{"compound": "InAg", "space_group": "P6̄m2", "method": "PBE+D3(BJ)", "calculated E_g [eV]": 0.00}
{"compound": "CdS", "space_group": "I-4m2", "system": "on the lattice of MnS", "method": "DFT (PBE)", "average nearest-neighbor distance [Å]": 2.374, "mean distance d_avg of the 4 nearest atoms from the Cd site [Å]": 2.374}
{"compound": "Bi", "space_group": "P4/nmm", "system": "pressurized to 1.5 GPa", "method": "DFT-LDA", "remark": "doubtful", "lowest ω_opt(Γ) (< 0 if imaginary) [cm^-1]": 14.86}
{"compound": "WHfS₄", "space_group": "P4̄m2", "method": "HSE06 hybrid DFT", "calculated E_g [eV]": 0.00}
{"compound": "smithsonite (ZnCO3)", "space_group": "R-3c", "system": "-2.4% uniaxial strain along [0001]", "method": "PET-MAD-S 1.6 (machine-learned potential)", "lowest ω_opt(Γ) (< 0 if imaginary) [cm^-1]": 144.0}
{"compound": "Al₄Te₂SeS", "space_group": "Pm", "system": "-0.5% biaxial strain parallel to (100)", "method": "HSE06@PBE", "calculated smallest valence-to-conduction band gap at the same k-point [eV]": 2.199}
{"compound": "2H-WSe2", "space_group": "P63/mmc", "system": "-0.5% biaxial strain in the (0001) plane", "method": "GLLB-SC", "CBM effective mass [m0]": 0.45}
{"compound": "CaCrO4", "space_group": "I41/amd", "system": "+0.75% biaxial strain in the (001) plane", "method": "DFT (PBE)", "E_strain [meV/atom]": 0.367, "avg. in-plane stress (+ = tension) [GPa]": 0.842}
{"compound": "SnCu₂Ag", "space_group": "Pm", "system": "+2.4% axial strain in the [001] direction", "method": "r2SCAN meta-GGA", "remark": "doubtful", "E_strain [meV/atom]": 1.259}
{"compound": "monoclinic MoRb₂O₄", "system": "+1.5% axial strain in the [100] direction", "method": "DFT (PBE)", "remark": "doubtful: it includes the strain energy of another functional's geometry", "E_strain [meV/atom]": -0.973}
{"compound": "C16 Zr2Ni", "space_group": "I4/mcm", "system": "-4.5% uniaxial strain along [100], other dimensions held", "experimental value": "unstrained Zr2Ni (I4/mcm): band gap 0 eV (a metal, no gap)", "method": "DFT (PBE)", "calculated E_g [eV]": 0.00}
{"compound": "ordered Ge₀.₅Sn₀.₅C", "space_group": "P6̄m2", "method": "GW (G0W0@PBE)", "calculated smallest valence-to-conduction band gap at the same k-point [eV]": 1.844}